DFT results

α-PbO [P4/nmm], +1.5% biaxial strain in the (110) plane | r2SCAN+rVV10 (remark: without LO-TO splitting) | top zone-centre optical mode: 422 1/cm
tetragonal ordered In0.5Al0.5P [P-4m2], under biaxial strain of +1.5% in the (100) plane | r²SCAN (remark: without LO-TO splitting) | top zone-centre optical mode: 423 1/cm
hexagonal ZnTiGe [P-6m2] | HSE06 (remark: doubtful: it relaxed to a cell whose proportions differ from the given one's by over 8%; without LO-TO splitting) | top zone-centre optical mode: 218 1/cm
tetradymite (Bi2Te2S) [R-3m], +2.4% shear strain between [11-20] and [0001] | rev-vdW-DF2 (remark: without LO-TO splitting) | top zone-centre optical mode: 191 1/cm
IrRhZnGa [F-43m], +3% biaxial strain in the (110) plane, other dimensions held | PBEsol (remark: without LO-TO splitting) | top zone-centre optical mode: 205 1/cm
monoclinic TaLaBa2O6 [C2/m], under biaxial strain of -3% in the (001) plane | r²SCAN (remark: without LO-TO splitting) | top zone-centre optical mode: 801 1/cm
monoclinic Zn2MgGe3As6 [C2], fixed Zn2CdGe3As6 cell | SevenNet-0 (machine-learned potential) (remark: without LO-TO splitting) | top zone-centre optical mode: 268 1/cm
cubic SnPdTi [F-43m], fixed HfPdSn cell | HSE06 (remark: without LO-TO splitting) | top zone-centre optical mode: 188 1/cm
tetragonal SnCdSb2 [I-42d], under biaxial strain of -1.2% in the (100) plane | PET-MAD-S 1.6+D3(BJ) (machine-learned potential) (remark: without LO-TO splitting) | top zone-centre optical mode: 189 1/cm
Ba2LaAsO6 [Fm-3m] | PET-OMat-S (machine-learned potential) (remark: without LO-TO splitting) | top zone-centre optical mode: 686 1/cm
orthorhombic In4NP2As [Amm2] | PBEsol (remark: without LO-TO splitting) | top zone-centre optical mode: 440 1/cm
rhombohedral Zn3Cd4S5Te2 [R3m], under biaxial strain of -1% in the (0001) plane | Stillinger-Weber (force field) (remark: without LO-TO splitting) | top zone-centre optical mode: 437 1/cm
monoclinic ordered Cd0.75Zn0.25Se0.75Te0.25 [Cm], uniaxial strain ε = -1.5% along [100] | HSE06 (remark: without LO-TO splitting) | top zone-centre optical mode: 195 1/cm
tetragonal AlGa2Ir3 [P4/mmm], under biaxial strain of +1.5% in the (001) plane | HSE06 (remark: without LO-TO splitting) | top zone-centre optical mode: 378 1/cm
monoclinic Al2Cs2As2S [C2/m], 6 GPa | PBEsol (remark: without LO-TO splitting) | top zone-centre optical mode: 482 1/cm
tetragonal InP [P42/mnm] | r²SCAN (remark: without LO-TO splitting) | top zone-centre optical mode: 348 1/cm [measured: InP (F-43m): highest zone-centre phonon 304 cm⁻¹ (at room temperature, by Raman scattering, on a single crystal)]